Computed values

r2SCAN+rVV10 run on Ti2FeS2Se2 (space group #12) finished: density of states within about 0.2 eV of the Fermi level = 0.543 states/eV per atom
PBEsol run on AlSc2N3 (space group #71) finished: calculated smallest direct gap = 1.507 eV
PBE run on CdHgBeTe3 (space group P3m1), +1.5% uniaxial strain along [1-100], other dimensions held (remark: doubtful) finished: calculated band gap = 0.39 eV
PBE+U run on Zn3FeGe2O8 (space group #14) finished: formation energy = -1.87 eV per atom
SevenNet-l3i5 (machine-learned potential) run on GaCuO2 (space group #160) finished: formation energy = -1.05 eV per atom
PBEsol run on WMoSb2 (space group #164), on the lattice of CrWSb2 finished: density of states at the Fermi level = 1.016 states/eV per atom, mean Fermi velocity = 2.889 10⁵ m/s, spin polarisation near the Fermi level = -13.65 %, largest spin moment on one atom = 0.577 μB
optB88-vdW run on PbSnNa2I6 (space group #83) finished: mean electron effective mass = 0.17 electron masses
PBEsol run on AgCrS2 (space group R3m) finished: volume = 17.4 Å³ per atom [experimental value: volume = 17.93 Å³/atom (4 K, diffraction)]
HSE06@PBE run on SnGe2O6 (space group #15), -0.5% biaxial strain in the (001) plane finished: calculated smallest direct gap = 4.217 eV
PET-OMat-S (machine-learned potential) run on MnVP2 (space group P-3m1) (remark: without LO-TO splitting) finished: highest zone-center phonon frequency = 384 cm⁻¹
PBE+U run on Li2CdFeF7 (space group Ima2) finished: net magnetic moment = 0.00 μB per atom
LDA run on SnAgAu2 (space group #187), -2% biaxial strain in the (0001) plane finished: lattice constant a = 4.081 Å, lattice constant c = 5.644 Å, density = 12.66 g/cm³, mean distance to the nearest neighbour = 2.740 Å, shortest distance from Sn to its first shell of neighbours = 2.760 Å, longest distance from Sn to its first shell of neighbours = 2.760 Å
GW (G0W0 from LDA) run on InAl2As3 (space group P3m1), -1% biaxial strain in the (0001) plane finished: calculated smallest direct gap = 1.184 eV
PBEsol run on wurtzite ZnS (space group #186), -2% uniaxial strain along [11-20] finished: lattice constant a = 3.787 Å, lattice constant c = 6.235 Å, density = 4.239 g/cm³, mean distance to the nearest neighbour = 2.311 Å, shortest distance from S to its first shell of neighbours = 2.311 Å, longest distance from S to its first shell of neighbours = 2.320 Å [experimental value: unstrained ZnS (wurtzite 2H, P63mc): density = 4.09 g/cm³ (X-ray density); unstrained ZnS (wurtzite, P63mc): a = 3.814, c = 6.258 Å (metastable phase, stable above 1020 C)]
PBE+D3(BJ) run on As2Sr2CaCu2O8 (space group #139) finished: volume = 13.4 Å³ per atom
PBEsol run on Hf2PbCaO6 (space group #123) finished: volume = 13.6 Å³ per atom